First-principles data

DFT (PBE) run on Ca2Sc3Ge2Si2 in P21/c finished: mean atomic volume = 22 Å^3/atom
r²SCAN+U run on MnBO3 in P21/c finished: mean atomic volume = 9 Å^3/atom
vdW-DF-cx run on As1 S1 Sb1 Te1 in P2_1/m, #11 finished: mean atomic volume = 26 Å^3/atom
r2SCAN meta-GGA run on TbIrBi in P63mc finished: mean atomic volume = 23 Å^3/atom
r²SCAN+rVV10 run on LaBN2 in I4/mcm finished: mean atomic volume = 13 Å^3/atom [expt.: LaBN2 (P-1): volume 12.64 Å³/atom (diffraction)]
r2SCAN meta-GGA run on sodium metaborate (NaBO2) in I-42d, #122 finished: mean atomic volume = 8 Å^3/atom [expt.: NaBO2 (R-3c): volume 11.08 Å³/atom (diffraction)]
r²SCAN+rVV10 run on Cd1 I3 Li1 in P3m1, #156 finished: mean atomic volume = 34 Å^3/atom
r2SCAN meta-GGA run on Ga1 Ni3 in Fm-3m, #225, spin polarization neglected finished: mean atomic volume = 11 Å^3/atom
r²SCAN+U run on Mn4B6O13 in I-43m finished: mean atomic volume = 10 Å^3/atom
r2SCAN meta-GGA run on Al2 Be3 Eu1 O7 in R3m, #160 finished: mean atomic volume = 9 Å^3/atom
r²SCAN+rVV10 run on ordered AgI0.5Br0.5 in Pna2_1, #33 finished: mean atomic volume = 32 Å^3/atom
r2SCAN meta-GGA run on H2 Ru1 Ti2 in I4/mmm, #139 finished: mean atomic volume = 10 Å^3/atom
HSE06 hybrid DFT run on Ge1 O6 Si1 Ti1 in P1, #1 finished: mean atomic volume = 15 Å^3/atom
r2SCAN meta-GGA run on Ca6 Cu2 Mg1 in Immm, #71 finished: mean atomic volume = 31 Å^3/atom
r2SCAN meta-GGA run on Al1 Ni7 Rh8 in P-42m, #111 finished: mean atomic volume = 12 Å^3/atom
r2SCAN meta-GGA run on scheelite lutetium orthovanadate finished: mean atomic volume = 11 Å^3/atom [expt.: LuVO4 (I41/amd): volume 12.80 Å³/atom (298 K, diffraction)]
PBE+D3 run on tetraphosphorus octoxide (P4O8) in C2/c, #15 finished: mean atomic volume = 14 Å^3/atom
r²SCAN+rVV10 run on Cl1 Cs3 Te1 in P6_3/mmc, #194 finished: mean atomic volume = 43 Å^3/atom
DFT (PBE) run on H1 Nb1 Se2 in P6_3/mmc, #194 finished: mean atomic volume = 20 Å^3/atom
r2SCAN meta-GGA run on LiBr in P63/mmc finished: mean atomic volume = 21 Å^3/atom [expt.: LiBr (Fm-3m): volume 20.81 Å³/atom (diffraction)]
r²SCAN+U run on Cr1 Mo1 O6 Sr2 in I4/m, #87 finished: mean atomic volume = 12 Å^3/atom
DFT (PBE) run on Gd3O2NH2 in R3m finished: mean atomic volume = 14 Å^3/atom
r2SCAN meta-GGA run on B1 rubidium fluoride finished: mean atomic volume = 22 Å^3/atom [expt.: volume 22.43 Å³/atom (diffraction)]
DFT (PBE) run on Hf3 Rh2 Si3 in Cmcm, #63 finished: mean atomic volume = 16 Å^3/atom
r2SCAN meta-GGA run on Be1 Ni3 in Pm-3m, #221 finished: mean atomic volume = 10 Å^3/atom
DFT (PBE) run on Cu3 O6 Sr2 in C2/m, #12 finished: mean atomic volume = 15 Å^3/atom
DFT-LDA run on As1 C1 V3 in Pnma, #62 finished: mean atomic volume = 11 Å^3/atom [expt.: As1 C1 V3 (Cmcm): volume 12.21 Å³/atom (diffraction)]
r2SCAN meta-GGA run on potassium hexafluorotantalate (KTaF6) in R-3, #148, spin polarization neglected finished: mean atomic volume = 19 Å^3/atom
r2SCAN meta-GGA run on Al1 Cu1 Nb1 in Imma, #74 finished: mean atomic volume = 14 Å^3/atom
r²SCAN+rVV10 run on Br4 Cr1 Rb2 in P4/mmm, #123 finished: mean atomic volume = 37 Å^3/atom
r²SCAN+D4 run on F5 I1 Si1 in Cm, #8 finished: mean atomic volume = 19 Å^3/atom
r²SCAN+rVV10 run on I2 K4 Mn1 O3 in C2/m, #12 finished: mean atomic volume = 27 Å^3/atom